DFT (PBEsol) gives orthorhombic Ba2SiO4 [Pnma] an average volume per atom of 16 Å³ per atom. Measurements on it find a volume of 15.84 Å³/atom (diffraction).
r2SCAN+SOC predicts that a neutral Ir vacancy (site 1 of 3) in InIr$_4$Sr$_2$Ge$_3$ [P$\bar{4}$m2] (30-atom simulation cell, with respect to the elemental phases) (remark: doubtful: it includes the strain energy of another functional's geometry) has an E$_{form}$ of 1.3 eV.
hybrid DFT (HSE06) gives the (110) surface of MgBeSe2 [I-42d] (8.0 Å film) a nearest-neighbor distance averaged over all atoms of 2.268 Å, a distance between the top and bottom atomic planes of the slab of 6.520 Å and a smallest interatomic separation of 2.136 Å.
HSE12s predicts that Nb substituting for Ti in MoTiSi$_3$C$_5$ [P3m1] (1 out of 4) has a mean density of states in a window of roughly ±0.4 eV centred on E$_F$ of 0.252 states/eV per atom.
MS-B86bl gives C substituting for Ge in Si2GeSn [Ama2] (1 in 8) (remark: doubtful: it includes the strain energy of another functional's geometry) a ΔE$_{sub}$ of 1.9 eV.
AM05 gives Pd$_2$YMg [P4/mmm] a mean density of states in a window of roughly ±0.4 eV centred on E$_F$ of 0.425 states/eV per atom.
DFT (r2SCAN) predicts that a (100)-oriented surface of IrRuBaGe$_2$ [I$\bar{4}$m2] (t$_{film}$ = 12.8 Å) has a nearest-neighbor distance averaged over all atoms of 2.588 Å, a distance between the top and bottom atomic planes of the slab of 11.22 Å and a smallest interatomic separation of 2.327 Å.
DFT (PBEsol) predicts that a (100)-oriented surface of SnAu$_3$Pd$_4$ [I4/mmm] (t$_{film}$ = 10.4 Å) has a mean density of states in a window of roughly ±0.2 eV centred on E$_F$ of 0.349 states/eV per atom.
BEEF-vdW predicts that Sc substituting for Pu (next to 6 B, 2 Pu and 12 Rh) in Pu2Ir3Rh3B4 [P6/mmm] (1 in 4) has a mean density of states in a window of roughly ±0.4 eV centred on E$_F$ of 0.964 states/eV per atom, a near-E$_F$ spin polarization of 60.76 %, a net spin magnetization integrated over the cell of 15.26 Bohr magnetons and a largest atomic spin magnetic moment of 5.108 Bohr magnetons.
rSCAN predicts that Cr$_4$WHf [F$\bar{4}$3m] has a mean density of states in a window of roughly ±0.4 eV centred on E$_F$ of 0.990 states/eV per atom.
hybrid DFT (HSE06) gives a (11$\bar{2}$0)-oriented surface of GaPd$_2$Ba [P6$_3$/mmc] (t$_{film}$ = 8.8 Å) a computed band gap of 0.0 eV.
PET-OMat-S (machine-learned potential) predicts that a neutral Ga vacancy (next to 4 N) in Ga$_3$N$_2$As [P6$_3$mc] (48-atom simulation cell, with respect to the elemental phases) has an E$_{form}$ of 2.5 eV.